First-principles data

DFT-PBEsol run on tetragonal FeCo7 in P4/mmm, -1.5% uniaxial strain along [100] finished: lattice constant c = 7.011 Å, density = 9.288 g/cm³, mean distance to the nearest neighbour = 2.434 Å, shortest distance from Fe to its first shell of neighbours = 2.444 Å, longest distance from Fe to its first shell of neighbours = 2.493 Å, mean transverse strain = 0.597 %
DFT-HSE06 run on In2PAs in I-42d, +1% uniaxial strain along [001] finished: calculated smallest direct gap = 0.623 eV
revPBE run on orthorhombic MnAs in Pnma (remark: doubtful) finished: volume = 17.5 Å³/atom
DFT-r2SCAN run on trigonal ordered Mg0.25Cd0.5Zn0.25O in P3m1 finished: mean electron effective mass = 0.17 m_e
DFT (LDA) run on MoReSe3S, freestanding sheet, +2.4% uniaxial strain along a shortest lattice vector finished: density of states within about 0.2 eV of the Fermi level = 0.543 states/eV per atom
WC run on MnNiP in P-62m finished: density of states within about 0.2 eV of the Fermi level = 0.640 states/eV per atom, spin polarisation near the Fermi level = -59.31 %, largest spin moment on one atom = 2.372 μB
DFT-PBEsol run on zinc-blende GaN, -2.4% biaxial strain in the (110) plane finished: volume = 11.0 Å³/atom; vs experimental value: unstrained GaN (P63mc): volume 11.52 Å³/atom (diffraction)
MACE-MPA-0 (machine-learned potential) run on cubic PdPt in Fd-3m finished: volume = 15.5 Å³/atom
DFT-PBEsol run on monoclinic ordered Hf0.5Zr0.5O2 in Pc, -0.5% biaxial strain in the (010) plane finished: energy relative to the unstrained cell = 0.456 meV/atom, mean in-plane stress, positive in tension = -1.228 GPa
DFT-PBE run on trigonal ordered Sn0.25Ge0.25Si0.5O2 in P3m1 finished: formation energy = -2.05 eV/atom
DFT-PBE run on tetragonal perovskite PbTiO3, -2.25% uniaxial strain along [001] finished: volume = 13.9 Å³/atom; vs experimental value: unstrained PbTiO3 (P4mm): volume 12.66 Å³/atom (90 K, diffraction)
HSE06@PBE run on Hf3S5Te, sheet finished: electron affinity = 4.57 eV
PBEsol+D3 run on trigonal Te, +3% biaxial strain in the (0001) plane, other dimensions held finished: energy relative to the unstrained cell = 13.43 meV/atom, mean in-plane stress, positive in tension = 2.110 GPa
DFT-r2SCAN run on AlB2-type TiB2 in P6/mmm finished: formation energy = -1.11 eV/atom; vs experimental value: formation enthalpy -71 kcal/mol (C32, hexagonal)
MACE-MPA-0 (machine-learned potential) run on monoclinic ordered Cd0.25Zn0.75O in Pm finished: volume = 13.4 Å³/atom
DFT-PBEsol run on zinc-blende FeN, +0.8% uniaxial strain along [110] finished: volume = 9.1 Å³/atom; vs experimental value: unstrained FeN (F-43m): volume 9.99 Å³/atom (diffraction)
RPBE run on NiO, freestanding sheet, -2.4% uniaxial strain in its plane, at right angles to a shortest lattice vector finished: net magnetic moment = 0.62 μB/atom
DFT-PBE run on alpha-BaSnP2O8 finished: shortest distance from Sn to its first shell of neighbours = 2.030 Å, longest distance from Sn to its first shell of neighbours = 2.083 Å
PBE+U run on monoclinic SrBi2Ni2O7 in C2 finished: net magnetic moment = 0.00 μB/atom
DFT-PBEsol run on zinc-blende CdTe in F-43m finished: volume = 34.4 Å³/atom; vs experimental value: volume 34.01 Å³/atom (diffraction)
DFT-r2SCAN run on orthorhombic ordered Tl3Si0.5Ge0.5F7 in Cmmm, at 1.5 GPa finished: volume = 16.1 Å³/atom
PBE+U run on orthorhombic Eu2Pd5AlSi4 in Pmmm finished: volume = 17.7 Å³/atom
DFT-r2SCAN run on orthorhombic Lu4CoSn8 in Pmm2 finished: density of states within about 0.4 eV of the Fermi level = 0.463 states/eV per atom
DFT-r2SCAN run on rhombohedral NaBiO3 in R3c finished: formation energy = -1.23 eV/atom